Calculated properties

At the HSE06 hybrid DFT level, GeSiBr [P-3m1] shows a calculated band-gap energy of 1.63 eV.
At the HSE06 hybrid DFT level, CeSbNTe2 [R-3m] shows a calculated band-gap energy of 0.71 eV.
In the lab, In3Sn (I4/mmm) shows a band gap of 0 eV (a metal, no gap). According to DFT (PBEsol), In3Sn [Pm-3m] has a calculated band-gap energy of 0.00 eV.
At the r2SCAN+U level, W3Si2O12 [Pbcn] shows a calculated band-gap energy of 1.72 eV.
At the r2SCAN+rVV10 level, SrIn2AsP [P-3m1] shows a calculated band-gap energy of 0.44 eV.
Experimentally, Cu3VO4 (I-42m) has an optical gap of 1.17 eV (roughly, at an unstated temperature, by diffuse reflectance, on a powder). At the HSE06 hybrid DFT level, Cu3VO4 [Pmn2_1] shows a calculated band-gap energy of 2.18 eV.
At the HSE06 hybrid DFT level, Ba2AgCd2V3O12 [I41/acd] shows a calculated band-gap energy of 4.15 eV.
At the r2SCAN+rVV10 level, Li3ScTi4Co2Ni3Ge5 [C2] shows a calculated band-gap energy of 0.97 eV.
At the r2SCANh level, PbNiMn2O6 [R-3] shows a calculated band-gap energy of 2.91 eV.
In the lab, RuAl2 (Fddd) shows a band gap of 0.3 eV (polycrystal, 95% dense, Arrhenius fit of resistivity above 500 K). At the HSE06+D3 level, RuAl2 [P6_3/mmc] shows a calculated band-gap energy of 0.00 eV.
As measured, SiP (Cmc21) has a band gap of 1.71 eV. At the GW (G0W0 from r2SCAN) level, SiP [C2/m] shows a calculated band-gap energy of 1.04 eV.
According to DD-r2SCANH with spin-orbit coupling, ordered Cs3CuSiTe3.5Se0.5 [Pm] has a calculated band-gap energy of 2.56 eV.
According to r2SCAN meta-GGA, LiCuTe [I-4c2] has a calculated band-gap energy of 1.50 eV.
According to HSE06 hybrid DFT, ThZnSbN [P4/nmm] has a calculated band-gap energy of 0.46 eV.
According to HSE06+D3, SnSbSeSF [C2/m] has a calculated band-gap energy of 1.19 eV.
At the HSE06 hybrid DFT level, TlIn3S3 [Pnnm] shows a calculated band-gap energy of 1.44 eV.
According to HSE06 hybrid DFT, LiTiNbO5 [I4/m] has a calculated band-gap energy of 2.91 eV.
At the HSE06 hybrid DFT level, AlSi2C2N [P3m1] shows a calculated band-gap energy of 1.78 eV.
According to HSE06 hybrid DFT, Ga8Ge2As8H9Cl8F [P3m1] has a calculated band-gap energy of 1.57 eV.
At the HSE06+D3 level, MgSbSe2Cl [P2_1/m] shows a calculated band-gap energy of 1.98 eV.
According to HSE06 hybrid DFT, KTiTaO5 [Pnma] has a calculated band-gap energy of 4.77 eV.
According to HSE06 hybrid DFT, CaC2 [Pa-3] has a calculated band-gap energy of 4.58 eV.
As measured, CuInS2 (I-42d) has a band gap of 1.5 eV (optical absorption and thermoreflectance). At the HSE06 hybrid DFT level, CuInS2 [P3m1] shows a calculated band-gap energy of 1.32 eV.
At the HSE06 hybrid DFT level, KGaAs4 [Pnma] shows a calculated band-gap energy of 0.87 eV.
At the r2SCAN meta-GGA level, CdSiSb2 [I-42d] shows a calculated band-gap energy of 0.57 eV.
According to HSE06+D3, CdAl2Te4 [R-3m] has a calculated band-gap energy of 1.04 eV.
In experiments on KFeS2 (C2/c), the band gap is 0.35 eV. According to HSE06 hybrid DFT, KFeS2 [C2/c] has a calculated band-gap energy of 2.47 eV.
According to DD-r2SCANH with spin-orbit coupling, Cd3Ga2As2Se2S [Pmn2_1] has a calculated band-gap energy of 1.19 eV.
According to r2SCAN meta-GGA, AlOs2O6 [P4_2/mnm] has a calculated band-gap energy of 0.00 eV.
At the HSE06 hybrid DFT level, Sm6MoO12 [R-3] (remark: 4f levels left out) shows a calculated band-gap energy of 3.50 eV.
At the PBE0 level, GeSb2O5 [Cmc2_1] shows a calculated band-gap energy of 4.36 eV.
At the HSE06 hybrid DFT level, Cs2SnCl4 [I4/mmm] shows a calculated band-gap energy of 1.97 eV.